Computed values

A neutral Pt vacancy in Ba4PtPdBr2 in P2/m (32-atom cell) was studied in N12, where its mean density of states in a window of roughly ±0.4 eV centred on EF equals 0.559 states/eV per atom. Ni5Cu3In4 in P2/m, no. 10 was studied in HSE06 (remark: doubtful: it relaxed to a cell whose proportions differ from the given one's by over 8%), where its mean density of states in a window of roughly ±0.4 eV centred on EF equals 0.361 states/eV per atom. Within LDA, a neutral Ca vacancy in Ca2Pt3AgGe4 in P-4m2, no. 115 (30-atom supercell) is found to have a mean density of states in a window of roughly ±0.4 eV centred on EF of 0.462 states/eV per atom. P replacing Se in a sheet of Nb2WS4Se2 (1-in-8 replacement) was studied in LDA, where its mean density of states in a window of roughly ±0.4 eV centred on EF equals 0.557 states/eV per atom. Within PBEsol, In replacing Cd in ThCd2 in P6/mmm, no. 191 (8.33% In-doped) is found to have a mean density of states in a window of roughly ±0.4 eV centred on EF of 0.735 states/eV per atom. Within PBEsol, NbVMo8Si6 in C2, no. 5 is found to have a mean density of states in a window of roughly ±0.4 eV centred on EF of 0.628 states/eV per atom. Within LDA, W replacing Sc in ScHf4Zn5 in P4/mmm, no. 123 (1-in-4 replacement) is found to have a mean density of states in a window of roughly ±0.4 eV centred on EF of 0.538 states/eV per atom. Within HSE06, niobium monoboride in I41/amd, no. 141 is found to have a mean density of states in a window of roughly ±0.4 eV centred on EF of 0.218 states/eV per atom. Within r2SCAN+SOC, Hg replacing In (site 1 of 2) in Pd12In3Sn in P4/mmm, no. 123 (1-in-6 replacement) is found to have a mean density of states in a window of roughly ±0.4 eV centred on EF of 0.701 states/eV per atom. Within N12, As replacing Mo in molybdenum diphosphide in Cmc21, no. 36 (12.5% As-doped) is found to have a mean density of states in a window of roughly ±0.4 eV centred on EF of 0.231 states/eV per atom. Within r²SCAN, ordered Ba5As0.5P2.5 in Amm2, no. 38 is found to have a mean density of states in a window of roughly ±0.4 eV centred on EF of 0.339 states/eV per atom. Within PBEsol, HfZr9Ga6O2 in C2/m, no. 12 (intermediate pair configuration) is found to have a mean density of states in a window of roughly ±0.4 eV centred on EF of 0.611 states/eV per atom and an E_int of the pair (< 0 for attraction) of 0.005 eV. Within TM, neutral antisite Hf on the Zr sublattice (site 1 of 5) in HfZr5NbN7 in R3m, no. 160 (42-atom supercell) is found to have a mean density of states in a window of roughly ±0.4 eV centred on EF of 0.334 states/eV per atom. Within HISS, FeCo2NiSe6 in R3, no. 146 is found to have a mean density of states in a window of roughly ±0.4 eV centred on EF of 0.237 states/eV per atom. NiZrP2 in P4/nmm, no. 129 was studied in LDA, where its mean density of states in a window of roughly ±0.4 eV centred on EF equals 0.506 states/eV per atom. A neutral H vacancy (9-fold site) in BaTiH4 in R-3m (42-atom cell) was studied in r2SCAN+SOC (remark: doubtful: the cells may differ in a second way, such as a distortion that only some of them made, so their differences needn't come from the stated change), where its mean density of states in a window of roughly ±0.4 eV centred on EF equals 0.308 states/eV per atom. Within r²SCAN, hexagonal Fe3Ge is found to have a mean density of states in a window of roughly ±0.4 eV centred on EF of 0.573 states/eV per atom, a spin polarization around the Fermi energy of -27.30 % and a largest local spin magnetic moment μ_spin of 2.636 μ_B. Experimentally, it has an ordered moment of 2 μB (hexagonal kagome, Mn3Sn type, for Fe). Within HISS, Si replacing Ge in In2SnGeTe4 in P2/m, no. 10 (1-in-4 replacement) is found to have a mean density of states in a window of roughly ±0.4 eV centred on EF of 0.320 states/eV per atom. Nb substituting for W in CrWN2 in Cm (1 in 8) was studied in HSE06, where its mean density of states in a window of roughly ±0.4 eV centred on EF equals 0.156 states/eV per atom, its spin polarization around the Fermi energy equals -0.15 %, its total magnetization of the cell equals 0.883 μ_B and its largest local spin magnetic moment μ_spin equals 3.019 μ_B. LaZrNi4Ga2 in P-6m2, no. 187 was studied in r2SCAN+rVV10, where its mean density of states in a window of roughly ±0.4 eV centred on EF equals 0.651 states/eV per atom. La replacing Y (site 3 of 3) in ordered Mg0.5Zn1.5Y in P-3m1, no. 164 (1-in-12 replacement) was studied in PBEsol, where its mean density of states in a window of roughly ±0.4 eV centred on EF equals 0.527 states/eV per atom. Ti replacing Y in Y2Pt9Sb in P4/mmm, no. 123 (1-in-4 replacement) was studied in AM05, where its mean density of states in a window of roughly ±0.4 eV centred on EF equals 0.474 states/eV per atom. Within r²SCAN, a neutral Pd vacancy (site 1 of 3) in Ba2Pd4AuSb3 in P-4m2, no. 115 (30-atom supercell) is found to have a mean density of states in a window of roughly ±0.4 eV centred on EF of 0.500 states/eV per atom. Within PBEsol, a neutral Pt vacancy (6-fold site) in BaLaPt8B2 in P6/mmm, no. 191 (36-atom supercell) is found to have a mean density of states in a window of roughly ±0.4 eV centred on EF of 0.396 states/eV per atom.